LiNO2·H2O (P21/c): theory against experiment

Volume
- calculated, r2SCAN+D4: 9.94 Å³/atom
- calculated, rev-vdW-DF2: 10.14 Å³/atom
- calculated, r2SCAN+rVV10: 9.77 Å³/atom
- calculated, optB88-vdW: 10.15 Å³/atom
- lab: 10.53 Å³/atom (diffraction)

Formation energy
- calculated, r2SCAN+rVV10: -1.049 eV/atom
- calculated, r2SCAN+D4: -1.04 eV/atom
- lab: -676.1 kJ/mol for LiH2NO3, or -1.001 eV/atom (formation enthalpy, 298.15 K, National Bureau of Standards evaluation of thermochemical measurements)